Within r²SCAN, Pd6GeSi2 (P-6, No. 174) is found to have a theoretical band gap Eg of 0.0 eV. TaSiC2 (P3m1, No. 156) (under biaxial strain of +0.75% in the (0001) plane) was studied in GGA-PBEsol, where its theoretical band gap Eg equals 0.0 eV. Within HSE, ordered Hf0.5Ti0.5Cl4 (P2, No. 3) is found to have a theoretical band gap Eg of 3.7 eV. Zr2GeSiO8 (P-4m2) was studied in PBE0@PBE, where its theoretical band gap Eg equals 7.1 eV. Within TPSS, MgZnO2 (Cm) (Cm order with 44% unlike pairs) is found to have a theoretical band gap Eg of 1.9 eV. In the lab, MgZnO2 (alloy, P63mc) shows a band gap of 4.5 eV (film). MnB2 (P6/mmm) was studied in BLYP (remark: not the ground state), where its theoretical band gap Eg equals 0.0 eV. Measurements on MnB2 (P6/mmm) find a band gap of 0 eV (a metal, no gap). Y3Al2 (P4_2/mnm, No. 136) was studied in DFT-LDA, where its theoretical band gap Eg equals 0.0 eV. ScInAlN3 (P3m1, No. 156) (under biaxial strain of +2% in the (0001) plane) was studied in GLLB-SC, where its theoretical band gap Eg equals 3.5 eV. Ge3SnTi2O9 (P4/mmm, No. 123) was studied in PBE+U, where its theoretical band gap Eg equals 1.5 eV. Ge2SiN4 (P2_1/m, No. 11) (biaxially strained by +3% in the (001) plane, cell otherwise fixed) was studied in LAK, where its theoretical band gap Eg equals 2.8 eV. AgAlS2 (P3m1, No. 156) (uniaxial strain ε = +2% along [1-100]) was studied in PBE0@PBE, where its theoretical band gap Eg equals 3.5 eV. Measurements on unstrained AgAlS2 (I-42d) find a band gap of 3.13 eV (single crystal, room-temperature gap). Within HSE06@PBE, hexagonal LaCl3 (P6_3/m, No. 176) (under biaxial strain of -0.8% in the (0001) plane) is found to have a theoretical band gap Eg of 6.8 eV. When unstrained LaCl3 (P63/m) is measured, the band gap is 7.0 eV. Within HSE03, TiTaO4 (Cmmm) is found to have a theoretical band gap Eg of 0.0 eV. YMnC (P4/nmm) was studied in GGA-PBEsol, where its theoretical band gap Eg equals 0.0 eV. Sb4PO4I (C2/m, No. 12) was studied in HSE, where its theoretical band gap Eg equals 0.4 eV. TaVC (P3m1, No. 156) was studied in revTPSS, where its theoretical band gap Eg equals 0.0 eV. Within GW (G₀W₀@PBE), 3R-MoSSe (R3m) (-3% biaxial strain in the (0001) plane, other dimensions held) is found to have a theoretical band gap Eg of 1.0 eV. Measurements on MoSSe (P3m1) find an optical gap of 1.78 eV (film, 1 layer, 0 K, photoluminescence of the neutral exciton). Within PBE+rVV10L, Hg2NBr (R3m, No. 160) is found to have a theoretical band gap Eg of 0.0 eV. MgPd5P (P4/mmm, No. 123) was studied in GGA-PBE, where its theoretical band gap Eg equals 0.0 eV. Pt2HgTe3 (P-3m1) was studied in r²SCAN, where its theoretical band gap Eg equals 0.0 eV. Ga2SbAs (Pmm2) was studied in vdW-DF, where its theoretical band gap Eg equals 0.0 eV. Experiment gives GaAs0.5Sb0.5 (alloy, F-43m) a band gap of 0.81 eV. Within r²SCAN, PtAu (R-3m, No. 166) (biaxially strained by +1.6% in the (0001) plane, cell otherwise fixed) is found to have a theoretical band gap Eg of 0.0 eV. Measurements on unstrained Au0.5Pt0.5 (alloy) find a band gap of 0 eV (metallic, no gap). Within HSE06@PBE, ZrSn4S8Se2 (P3m1) is found to have a theoretical band gap Eg of 1.4 eV. Within DFT-LDA, ordered GaTe0.25Se0.75 (P2/m, No. 10) is found to have a theoretical band gap Eg of 0.5 eV.